compound, symmetry, system, method, remark, result, experimental value
GaSnSb, "P-3m1, no. 164", -1.5% uniaxial strain along [1-100], OFR2, -, calculated band gap 0.0 eV, -
IrCu2Ga, "P4/mmm, no. 123", -, LDA, "doubtful: differences from other cells or methods may come from unequal k-meshes, smearings or other settings", minimum optical phonon frequency ω_min at the Γ point (imaginary modes negative) 131.2 1/cm, -
wolframite InTaO4, P2/c, +0.5% uniaxial strain along [010], PET-MAD-S 1.6 (machine-learned potential), -, atomic volume 12 Å3/atom, unstrained InTaO4 (P2/c): volume 11.98 Å³/atom (diffraction)
BiInSe3, "R3m, no. 160", -, HSE06+D3(BJ), -, calculated band gap 1.1 eV, "BiInSe3 (alloy, R-3m): band gap 0.85 eV (film, optical)"
Ti2Nb2SeS, "Imma, no. 74", -, HSE06+D3(BJ), -, calculated band gap 0.0 eV, -
Ti2PSe2, "C2/m, no. 12", -, PBEsol+DMFT, -, largest screened d-shell local moment in the paramagnetic phase 0.084 μB; largest equal-time local magnetic moment of any d shell 1.550 μB; effective mass enhancement 1.128, -
Ba10LaMg, "I4/mmm, no. 139", -, PBEsol, -, ΔHf 0.1 eV per atom, -
Zr3SeTe5, "P3m1, no. 156", +1.6% biaxial strain in the (0001) plane, r2SCAN+D3(BJ), -, N(E) within ~0.2 eV of EF 0.169 states/eV per atom; strain energy Es 4.848 meV per atom; mean in-plane stress (negative in compression) 1.516 GPa, -
AuPS2, "Cm, no. 8", -, HSE06+D3(BJ), -, atomic volume 21 Å3/atom, -
Ta2Pb, "I4/mmm, no. 139", -2.4% biaxial strain in the (110) plane, r²SCAN, without LO-TO splitting, highest-frequency Γ mode without LO–TO splitting 176 1/cm, -
Mg2ZnO3, "Immm, no. 71", at 4 GPa, PBEsol, without LO-TO splitting, highest-frequency Γ mode without LO–TO splitting 504 1/cm, -
RbAgGaF5, "Pmmm, no. 47", -, PET-MAD-S 1.6 (machine-learned potential), -, minimum optical phonon frequency ω_min at the Γ point (imaginary modes negative) 37.73 1/cm, -
SrCa2Sb2, "P-3m1, no. 164", -, r²SCAN, -, ΔHf -1.2 eV per atom, -
Hf2SnS5Te, "P1, no. 1", -, LDA, -, atomic volume 23 Å3/atom, -
Mg2GeO4, Fd-3m, +1.5% uniaxial strain along [001], rigid-ion Morse (force field), -, "strain energy Es 1.232 meV per atom; σ (uniaxial, tension positive) 2.532 GPa", -
KLiO, P4/nmm, -, mBJ, doubtful, orientationally averaged effective hole mass (harmonic average) 3.008 mₑ, -
In3GaAlP5, "Cm, no. 8", -, PET-OMat-S (machine-learned potential), -, atomic volume 24 Å3/atom, -
Na4Be4AsP3, "I4mm, no. 107", at 3 GPa, r²SCAN, -, atomic volume 15 Å3/atom, -
VS, "P-6m2, no. 187", -, LDA, -, atomic volume 12 Å3/atom, VS (P63/mmc): volume 14.21 Å³/atom (diffraction)
SrCa3N2F2, R-3m, -, HSE06, -, polycrystalline transverse sound velocity 3.587 km s⁻¹; Debye temperature ΘD from the average sound velocity 465.2 K, -
CdBe3STe3, "R3m, no. 160", -, r²SCAN, without LO-TO splitting, highest-frequency Γ mode without LO–TO splitting 495 1/cm, -
KRbLaYTeS3, "Pm, no. 6", -, r2SCAN+rVV10, -, orientationally averaged effective hole mass (harmonic average) 0.553 mₑ; ΔH_mix relative to KRbLaYTe4 (P2/m) and KRbLaYS4 (P2/m) 17.60 meV per atom, -
CSi5, "P2/m, no. 10", -, HSE06, -, calculated band gap 0.0 eV, -
B1 CaO, -, -, r2SCAN+D4, -, calculated band gap 4.2 eV, "band gap 6.9 eV (direct, from optical data)"